DFT results

Q: What does PBEsol+U give for Ti4PbSrBa2O12 (space group Cm, #8) (remark: doubtful)?
A: The computed band gap is 2.16 eV.

Q: What does PBE0@PBE give for the (110) surface of B3 ZnO (4.9 Å slab)?
A: The computed band gap is 3.90 eV.
Experimentally, bulk ZnO (zinc blende, F-43m) has a band gap of 3.27 eV.

Q: What does PBE+rVV10L give for a sheet of TiSnS2Se2 (space group C2/m) (2 layers)?
A: The computed band gap is 0.00 eV.

Q: What does HSE06@PBE give for AlGaInPAs2 (space group Pm, #6)?
A: The computed band gap is 1.45 eV.

Q: What does HSE06 give for a 2D sheet of GaAl2In3Se3Te3?
A: The computed band gap is 1.30 eV.

Task: estimate the PBE result for the (111) surface of bcc Nb (7.5 Å slab).
Answer: computed band gap 0.00 eV
Experimentally, bulk Nb (Im-3m) has a band gap of 0 eV (a metal, no gap).

Task: estimate the PBEsol result for a 2D sheet of ordered Hf0.5Zr0.5Se2.
Answer: computed band gap 0.33 eV

Q: What does HSE06@PBE give for the (10-10) surface of ordered ZnS0.5Se0.5 (space group P63mc, #186) (3.4 Å slab)?
A: The computed band gap is 3.34 eV.

Q: What does revTPSS give for ordered Cd0.75Zn0.25S (space group Pmm2, #25)?
A: The computed band gap is 1.31 eV.

Task: estimate the HSEsol result for GaAlNP (space group Pmn21, #31) (remark: doubtful: the step to a band edge, which was taken from another method's bands, may not hold here).
Answer: computed band gap 0.00 eV

Task: estimate the PBE0@PBE result for Ge2N2O (space group Cmc21, #36).
Answer: computed band gap 4.83 eV

Q: What does LDA give for the (101) surface of Fe2LaGe2 (space group I4/mmm, #139) (3.8 Å slab) (remark: doubtful)?
A: The computed band gap is 0.00 eV.
Experiment gives bulk Fe2LaGe2 (I4/mmm) a band gap of 0 eV (a metal, no gap).